Simulation summary

the bismuth oxide Bi2O3 [No. 146] was studied in G0W0 with spin-orbit coupling, where its calculated band gap equals 4.04 eV. When Bi2O3 (phase not stated) is measured, the band gap is 2.8 eV (300 K, direct). B2 S3 [No. 199] was studied in DD-r2SCANH, where its calculated band gap equals 6.66 eV. Experimentally, B2 S3 (phase not stated) has a band gap of 3.7 eV. the barium iridium sulfide BaIr2S4 [No. 11] (without spin polarization) was studied in r2SCAN, where its calculated band gap equals 1.41 eV. Within r2SCAN, Sr4ZnO5 [Pca21] (no spin) is found to have a calculated band gap of 2.07 eV. H5 In2 O10 Tl3 [No. 31] was studied in HSE06, where its calculated band gap equals 1.85 eV. the tantalum tungsten nitride TaW2N5 [No. 29] was studied in r2SCAN, where its calculated band gap equals 0.21 eV. ST12 Ge was studied in HSEsol, where its calculated band gap equals 1.03 eV. CaZrAs [P4/nmm] was studied in r2SCAN, where its calculated band gap equals 0.00 eV. Within r2SCAN, Lu4Zr2MnCo9Si2 [P-3m1] is found to have a calculated band gap of 0.00 eV. N6 Nb1 Si2 Ta1 [No. 26] was studied in r2SCAN, where its calculated band gap equals 1.43 eV. O7 Pd1 S2 [No. 14] was studied in HSE06, where its calculated band gap equals 2.09 eV. Tc2OBr2Cl4 [C2/m] was studied in r2SCAN+rVV10, where its calculated band gap equals 0.60 eV. Within HSE06, Al1 Cu3 Ir6 Pt2 S16 [No. 121] is found to have a calculated band gap of 1.51 eV. MnFeSi [Pnma] was studied in r2SCAN, where its calculated band gap equals 0.00 eV. Within HSE06, Bi2Ge3Te6 [R3m] is found to have a calculated band gap of 0.00 eV. Measurements on Bi2Ge3Te6 (R-3m) find a band gap of 0.24 eV (0 K, intrinsic conductivity against temperature). the magnesium iron arsenide MgFe5As6 [No. 11] was studied in r2SCAN, where its calculated band gap equals 0.00 eV. the nickel iron tin oxide NiFe2SnO6 [No. 58] was studied in r2SCAN+U, where its calculated band gap equals 2.20 eV. Within r2SCAN+rVV10, the mercury tin selenide Hg2SnSe2 [No. 166] (without spin polarization) is found to have a calculated band gap of 0.00 eV. the manganese ruthenium oxide MnRuO4 [No. 109] was studied in r2SCANh, where its calculated band gap equals 0.80 eV. Br1 S1 Sc1 [No. 59] was studied in HSE06, where its calculated band gap equals 3.08 eV. the thorium cadmium arsenide Th5CdAs4 [No. 87] was studied in HSE06, where its calculated band gap equals 0.00 eV. Within r2SCAN, Ge1 P2 Sr5 [No. 5] is found to have a calculated band gap of 0.19 eV. VCu3P2 [Cm] was studied in r2SCAN+rVV10, where its calculated band gap equals 0.00 eV. Within r2SCAN, MnNi3Al2 [P4/mmm] is found to have a calculated band gap of 0.00 eV.